First-principles data

Ba2Zr2N3F3 in P4mm | DFT-PBE | mean atomic volume 18 Å^3/atom
LiCO2 in P21/c | DFT-PBEsol | mean atomic volume 9 Å^3/atom
TaMo in Cmmm | rVV10 | mean atomic volume 17 Å^3/atom
HfTi₃N₂ in Amm2 | PET-OMAD-S (machine-learned potential) | mean atomic volume 13 Å^3/atom
3R-tungsten disulfide, (101̄0) biaxial strain, ε = +1% | PBE+D3(BJ) | mean atomic volume 18 Å^3/atom; vs measured: unstrained WS2 (R3m): volume = 17.74 Å³/atom (diffraction)
BaSnO2S in P4/mmm, at 4 GPa | CHGNet 0.3.0 (machine-learned potential) | mean atomic volume 18 Å^3/atom
Mg2LiSc3In2 in P-4m2 | DFT-PBE | mean atomic volume 22 Å^3/atom
Li₂NiTiS₄ in P2/m, uniaxial strain ∥ [001]: +2% | PET-OMat-S (machine-learned potential) | mean atomic volume 16 Å^3/atom